First-principles data

In experiments on Ca2SnO4 (Pbam), the volume is 13.02 Å³/atom (diffraction). When orthorhombic calcium orthostannate (Pbam, No. 55) is calculated with rigid-ion Morse (force field), the V/N is 13.2 A^3/atom.
In experiments on In (I4/mmm), the volume is 25.49 Å³/atom (diffraction). We ran BLYP on cubic indium (Fm-3m, No. 225) and found that its V/N is 31.3 A^3/atom.
When rhombohedral Mg4AlSb (R-3m, No. 166) is calculated with SevenNet-0 (machine-learned potential), the V/N is 26.0 A^3/atom.
In the lab, RuP4 (P-1) shows a volume of 15.44 Å³/atom (diffraction). We ran PBE on β-RuP4 (P-1) and found that its V/N is 15.8 A^3/atom.
When cubic ordered Al0.25Ga0.75As (Pm-3m, No. 221) is calculated with PET-OMat-S (machine-learned potential), the V/N is 19.3 A^3/atom.
When MnCo (Pm-3m) is calculated with PBEsol, the V/N is 11.1 A^3/atom.
We ran PBE+D3(BJ) on monoclinic TaWSe4 (C2/m, No. 12) and found that its V/N is 20.5 A^3/atom.
We ran PBEsol on Zr4C3N (Pm-3m) and found that its V/N is 12.5 A^3/atom.
When L10 MnGa (P4/mmm, No. 123) is calculated with PBEsol, the V/N is 12.9 A^3/atom.
In the lab, GeO2 (P42/mnm) shows a volume of 9.20 Å³/atom (diffraction). When alpha-PbO2-type GeO2 (Pbcn) is calculated with PBEsol, the V/N is 9.2 A^3/atom.
When cubic ordered V3Sn0.5Si0.5 (Pm-3, No. 200) is calculated with PBEsol, the V/N is 13.7 A^3/atom.
When In3GaTe3Se (Immm) is calculated with WC, the V/N is 27.6 A^3/atom.
We ran LDA on trigonal ordered Sc0.5In0.5N (P3m1, No. 156) and found that its V/N is 14.5 A^3/atom.
Experiment gives Bi2O2Se (I4/mmm) a volume of 18.49 Å³/atom (diffraction). When tetragonal bismuth oxyselenide (I4/mmm, No. 139) is calculated with PET-MAD-S 1.6+D3(BJ) (machine-learned potential), the V/N is 18.2 A^3/atom.
When cubic MnCoNi2 (F-43m, No. 216) is calculated with MEAM (force field), the V/N is 11.3 A^3/atom.
Experimentally, ZnSe (F-43m) has a volume of 22.55 Å³/atom (diffraction). When ZnSe (P42/mnm) is calculated with PBE, the V/N is 24.9 A^3/atom.
When hexagonal MoSiC2 (P63mc, No. 186) is calculated with MACE-MPA-0 (machine-learned potential), the V/N is 11.6 A^3/atom.
We ran PBE on ZrSnHf2Si4O16 (Immm) and found that its V/N is 10.4 A^3/atom.
Measurements on CdCl2 (R-3m) find a volume of 24.94 Å³/atom (diffraction). We ran SevenNet-0+D3(BJ) (machine-learned potential) on rhombohedral cadmium(II) chloride (R-3m, No. 166) and found that its V/N is 25.4 A^3/atom.
When orthorhombic TiGeO4 (Cmmm, No. 65) is calculated with rigid-ion Morse (force field), the V/N is 9.9 A^3/atom.
We ran PBEsol on tetragonal ordered Cs0.5K0.5F (P4/mmm, No. 123) and found that its V/N is 23.0 A^3/atom.
We ran PET-OMAD-S (machine-learned potential) on orthorhombic ZrTi2N3 (Immm, No. 71) and found that its V/N is 10.2 A^3/atom.
When tetragonal ordered PbS0.5Se0.5 (P4/mmm, No. 123) is calculated with MACE-MPA-0 (machine-learned potential), the V/N is 28.8 A^3/atom.
We ran PET-OMat-S (machine-learned potential) on monoclinic In6Ga6P9Sb2As (Pm, No. 6) and found that its V/N is 25.2 A^3/atom.
We ran MACE-MPA-0 (machine-learned potential) on FeCoPt2 (Pmmm) and found that its V/N is 13.8 A^3/atom.
Experiment gives AuSn4 (Aea2) a volume of 24.84 Å³/atom (diffraction). We ran SevenNet-l3i5 (machine-learned potential) on eta-AuSn4 (Ccce) and found that its V/N is 26.3 A^3/atom.
When rhombohedral ordered Sn0.25Si0.75C (R3m, No. 160) is calculated with GFN1-xTB (tight binding), the V/N is 11.7 A^3/atom.
We ran PBE+D3 on cubic KRb2Bi (F-43m, No. 216) and found that its V/N is 43.8 A^3/atom.
In experiments on NiGe (Pnma), the volume is 13.40 Å³/atom (diffraction). When orthorhombic NiGe (Pnma) is calculated with PBEsol, the V/N is 13.1 A^3/atom.
When ScAlN2 (P4/mmm) is calculated with r2SCAN, the V/N is 10.1 A^3/atom.
We ran r2SCAN on rhombohedral NiHfO3 (R-3, No. 148) and found that its V/N is 11.2 A^3/atom.
We ran PBEsol on monoclinic Ti2WSi2Ge4 (C2, No. 5) and found that its V/N is 14.7 A^3/atom.